First-principles data

1. intermetallic Cu₅Ag (P6̄m2): HISS average volume per atom 13.1 Å³ per atom
2. moissanite-6H (carborundum), +1% biaxial strain in (101̄0), no Poisson relaxation: LC-ωPBE calculated VBM–CBM gap 7.72 eV; vs expt.: unstrained SiC (6H, P63mc): band gap 3.0 eV (indirect)
3. Cs₂KCl₃ (cesium potassium chloride) (P3̄m1): PET-MAD-S 1.6 (machine-learned potential) compression modulus 15 GPa
4. Sb4Se3 (Pnma): LDA calculated min. direct gap 0.469 eV
5. AlRh₂NiC (aluminum rhodium nickel carbide) (P4/mmm): r²SCAN E_f -0.26 eV atom⁻¹
6. InGa3As4 (Amm2): HSE calculated VBM–CBM gap 0.94 eV; vs expt.: In0.25Ga0.75As (alloy, F-43m): band gap 1.18 eV (film, strained on GaAs, optical measurement)
7. Mg₂ZnSeTe₂ (I4̄m2): GGA-PBEsol C13 37.07 GPa, C33 55.77 GPa, C44 21.75 GPa, Voigt-Reuss-Hill Poisson ratio ν_VRH 0.336, isotropic aggregate V_P 3.916 km s⁻¹, S-wave velocity of the polycrystalline material 1.945 km s⁻¹
8. W4Rh (I4/mmm): BEEF-vdW E_f 0.19 eV atom⁻¹
9. AsSeCl (P63mc): LDA C13 16.17 GPa, C33 39.02 GPa, C44 13.22 GPa, Voigt-Reuss-Hill Poisson ratio ν_VRH 0.256
10. titanium(II) oxide (P6̄2m), ε_biax = +4.5% in the (0001) plane: GGA-PBEsol average volume per atom 10.7 Å³ per atom; vs expt.: unstrained TiO (Fm-3m): volume 9.89 Å³/atom (diffraction)
11. CsTlIn₂Cl₄ (cesium thallium indium chloride) (P2/m): PET-OMat-S (machine-learned potential) G_H 6.12 GPa, polycrystalline Young's modulus (Hill) 16.40 GPa, Voigt-Reuss-Hill Poisson ratio ν_VRH 0.339, isotropic aggregate V_P 2.502 km s⁻¹, S-wave velocity of the polycrystalline material 1.234 km s⁻¹, Θ_D (elastic) 124.2 K
12. InB₃AsBi₃ (Amm2): r²SCAN frequency of the lowest Γ-point optical mode (negative values denote imaginary frequencies) 48.64 cm^-1
13. delta-AuSn, uniaxial strain ∥ [112̄0]: -0.5%: HSE frequency of the lowest Γ-point optical mode (negative values denote imaginary frequencies) 50.51 cm^-1
14. PtRhCuAl3 (Pmm2): r²SCAN electron-phonon coupling constant λ 0.427, electron mean free path λ (300 K) 7.007 nm
15. MgCdTe₂ (magnesium cadmium telluride) (P4/mmm): HSE average volume per atom 27.2 Å³ per atom
16. Sc₃GaAl₂N₆ (scandium gallium aluminum nitride) (P3m1), cell parameters taken from In₃GaAl₂N₆: HSE calculated VBM–CBM gap 4.00 eV
17. CdZn₃O₄ (cadmium zinc oxide) (P4̄m2), uniaxial strain ∥ [001]: +0.5%: MACE-MPA-0 (machine-learned potential) energy difference ΔE with respect to the unstrained lattice 0.053 meV atom⁻¹, σ_uniaxial (tensile > 0) 0.260 GPa
18. PtPd2In (P4/mmm): rev-vdW-DF2 (remark: without LO-TO splitting) highest-frequency Γ mode without LO–TO splitting 195 cm^-1
19. Cu2AuIn (P4/mmm): PET-OMat-S (machine-learned potential) average volume per atom 15.8 Å³ per atom
20. intermetallic RuCu₂Ti (F4̄3m): HSEsol average volume per atom 12.9 Å³ per atom
21. β1-Cu₃Al (Fm3̄m): LDA E_f -0.19 eV atom⁻¹; vs expt.: Cu3Al (phase not stated): formation enthalpy -16.8 kcal/mol (298 K)
22. face-centered cubic metallic lead: LDA compression modulus 52 GPa; vs expt.: bulk modulus 44.7 GPa (fcc, polycrystal)
23. MgCd₂Se₃ (magnesium cadmium selenide) (P3m1): LDA average volume per atom 26.4 Å³ per atom
24. MoReS₃Te (P3m1): r2SCAN+D3(BJ) E_f -0.58 eV atom⁻¹